Calculated properties

When ordered CuSn₀.₇₅Si₀.₂₅P₂ (space group C2, no. 5) is calculated with HSE06, the electronic DOS in a window of about ±0.4 eV centered on the Fermi energy is 0.375 states/eV per atom.

We ran r2SCAN+rVV10 on Ca₂Pt₃CuAl₄ (space group C222, no. 21) and found that its electronic DOS in a window of about ±0.4 eV centered on the Fermi energy is 0.476 states/eV per atom.

We ran HISS on Y4Ag3Ga (space group R-3m) and found that its electronic DOS in a window of about ±0.4 eV centered on the Fermi energy is 0.542 states/eV per atom.

When HfAuCu₄ (space group F-43m, no. 216) is calculated with r²SCAN, the electronic DOS in a window of about ±0.4 eV centered on the Fermi energy is 0.416 states/eV per atom.

We ran MS0 on LaUW2B8 (space group Amm2) and found that its electronic DOS in a window of about ±0.4 eV centered on the Fermi energy is 0.533 states/eV per atom, its spin polarization near the Fermi level is 15.72 % and its largest local spin magnetic moment μ_spin is 0.519 μB.

We ran LDA on CrRh3 (space group Pm-3m) and found that its electronic DOS in a window of about ±0.4 eV centered on the Fermi energy is 1.074 states/eV per atom, its spin polarization near the Fermi level is 32.92 % and its largest local spin magnetic moment μ_spin is 1.694 μB.

We ran r²SCAN on Sr₂NiO₄ (space group I4/mmm, no. 139) and found that its electronic DOS in a window of about ±0.4 eV centered on the Fermi energy is 0.774 states/eV per atom, its spin polarization near the Fermi level is -21.93 % and its largest local spin magnetic moment μ_spin is 0.503 μB.

When B2 VRu (space group Pm-3m) is calculated with r2SCAN+rVV10, the electronic DOS in a window of about ±0.4 eV centered on the Fermi energy is 1.569 states/eV per atom.

We ran HSE12s on Nb₈Rh (space group I4/mmm, no. 139) and found that its electronic DOS in a window of about ±0.4 eV centered on the Fermi energy is 0.761 states/eV per atom.

Experiment gives MnCoGe (Pnma) an ordered moment of 3.54 μB (for Mn, 1.2 K, neutron powder diffraction). When MnCoGe (space group Pnma, no. 62) is calculated with r2SCAN+rVV10, the electronic DOS in a window of about ±0.4 eV centered on the Fermi energy is 0.303 states/eV per atom, the spin polarization near the Fermi level is 17.39 % and the largest local spin magnetic moment μ_spin is 3.574 μB.

We ran r²SCAN on a neutral Hf vacancy (site 1 of 2) in HfTaNbN₃ (space group P3m1, no. 156) (48 atoms per supercell) and found that its electronic DOS in a window of about ±0.4 eV centered on the Fermi energy is 0.237 states/eV per atom.

We ran HSE12 on a Mg dopant on an In site in Hf₃Ti₂In₃ (space group P6₃/mcm, no. 193) (8.33% Mg doping) and found that its electronic DOS in a window of about ±0.4 eV centered on the Fermi energy is 0.636 states/eV per atom.

When neutral C at an interstitial site in Mg₃ZrPt₂ (space group Pmc2₁, no. 26) (24 atoms per supercell) is calculated with HSE06, the electronic DOS in a window of about ±0.4 eV centered on the Fermi energy is 0.337 states/eV per atom.

We ran MS-PBEl on PtNi₅Al₆ (space group Cmmm, no. 65) and found that its electronic DOS in a window of about ±0.4 eV centered on the Fermi energy is 0.425 states/eV per atom.

When an Au dopant on a Pd site (4-fold site) in Pd₂Si (space group P31m, no. 157) (1-in-18 replacement) is calculated with r2SCAN+rVV10, the electronic DOS in a window of about ±0.4 eV centered on the Fermi energy is 0.170 states/eV per atom.

When a neutral Pt vacancy (14-fold site) in Sc₄Pt₃Ag (space group R-3m, no. 166) (32 atoms per supercell) is calculated with WC, the electronic DOS in a window of about ±0.4 eV centered on the Fermi energy is 0.743 states/eV per atom.

We ran LDA on a neutral Mo vacancy (next to 6 S) in TiMo₃S₆Se₂ (space group Pmm2, no. 25) (24 atoms per supercell) (remark: doubtful: the cell, or its vacuum, may be too small for this result) and found that its electronic DOS in a window of about ±0.4 eV centered on the Fermi energy is 0.214 states/eV per atom.

When a neutral S vacancy in shandite Co₃Sn₂S₂ (28 atoms per supercell) is calculated with MS2, the electronic DOS in a window of about ±0.4 eV centered on the Fermi energy is 0.357 states/eV per atom, the spin polarization near the Fermi level is 21.31 %, the net spin magnetic moment per cell is 7.661 μB and the largest local spin magnetic moment μ_spin is 1.424 μB.

We ran rev-vdW-DF2 on CaPd₂Sn (space group P6₃/mmc, no. 194) and found that its electronic DOS in a window of about ±0.4 eV centered on the Fermi energy is 0.507 states/eV per atom.

When V substituting for Al (site 2 of 2) in D022 NbAl3 (space group I4/mmm) (1 in 27) is calculated with r2SCAN+rVV10, the electronic DOS in a window of about ±0.4 eV centered on the Fermi energy is 0.229 states/eV per atom, the spin polarization near the Fermi level is 36.31 %, the net spin magnetic moment per cell is 1.802 μB and the largest local spin magnetic moment μ_spin is 1.819 μB.

When a Ni dopant on a Co site in CoAl₁₁ (space group P-3m1, no. 164) (1-in-4 replacement) is calculated with HSE06, the electronic DOS in a window of about ±0.4 eV centered on the Fermi energy is 0.352 states/eV per atom and the spin polarization near the Fermi level is -4.34 %.

When a neutral Ge-on-Co antisite in CoNbGe2 (space group P4/nmm) (32-atom cell) is calculated with PBEsol, the electronic DOS in a window of about ±0.4 eV centered on the Fermi energy is 0.626 states/eV per atom, the spin polarization near the Fermi level is -0.10 %, the net spin magnetic moment per cell is 0.246 μB and the largest local spin magnetic moment μ_spin is 0.297 μB.

We ran r²SCAN on a neutral Ga vacancy (8-fold site) in YRh₄NiGa₂ (space group P4/mmm, no. 123) (32 atoms per supercell) and found that its electronic DOS in a window of about ±0.4 eV centered on the Fermi energy is 0.502 states/eV per atom, its spin polarization near the Fermi level is -34.47 %, its net spin magnetic moment per cell is 8.352 μB and its largest local spin magnetic moment μ_spin is 1.075 μB.

We ran r²SCAN on Al substituting for Pt in TaPt2 (space group I4/mmm) (1 in 18) (remark: doubtful: the average over energy may be far from the value at the Fermi level itself, and can even change the other way) and found that its electronic DOS in a window of about ±0.4 eV centered on the Fermi energy is 0.346 states/eV per atom.

We ran rev-vdW-DF2 on a neutral Rh vacancy in ordered Rh₂ZnSn₀.₅Si₀.₅ (space group P4/mmm, no. 123) (32 atoms per supercell) and found that its electronic DOS in a window of about ±0.4 eV centered on the Fermi energy is 0.341 states/eV per atom.

We ran r²SCAN on a Sr dopant on a La site in LaYBi (space group I4/mmm, no. 139) (1-in-10 replacement) and found that its electronic DOS in a window of about ±0.4 eV centered on the Fermi energy is 0.891 states/eV per atom.

When NbPd2Al3 (space group P4/mmm) is calculated with PBEsol, the electronic DOS in a window of about ±0.4 eV centered on the Fermi energy is 0.373 states/eV per atom.

When a Sc dopant on a W site in WAlO₄ (space group Cmmm, no. 65) (1-in-4 replacement) is calculated with MS1 (remark: doubtful: the average over energy may be far from the value at the Fermi level itself, and can even change the other way), the electronic DOS in a window of about ±0.4 eV centered on the Fermi energy is 0.121 states/eV per atom.

When a neutral Ag vacancy in MoPt₂Ag (space group P4/mmm, no. 123) (32 atoms per supercell) is calculated with PBEsol, the electronic DOS in a window of about ±0.4 eV centered on the Fermi energy is 0.616 states/eV per atom.

When MnP-type PtSi is calculated with vdW-DF3-opt1, the electronic DOS in a window of about ±0.4 eV centered on the Fermi energy is 0.241 states/eV per atom.

When an As dopant on a Pb site in PtPb₂ (space group I4/mcm, no. 140) (1-in-16 replacement) is calculated with PBEsol, the electronic DOS in a window of about ±0.4 eV centered on the Fermi energy is 0.480 states/eV per atom.

In the lab, Fe3Ga (Fm-3m) shows an ordered moment of 1.5 μB (for Fe, 298 K, site A). When D03 Fe₃Ga is calculated with PBEsol+SOC, the electronic DOS in a window of about ±0.4 eV centered on the Fermi energy is 0.983 states/eV per atom, the largest local spin magnetic moment μ_spin is 2.413 μB and the max. abs. orbital moment on a single atom is 0.081 μB.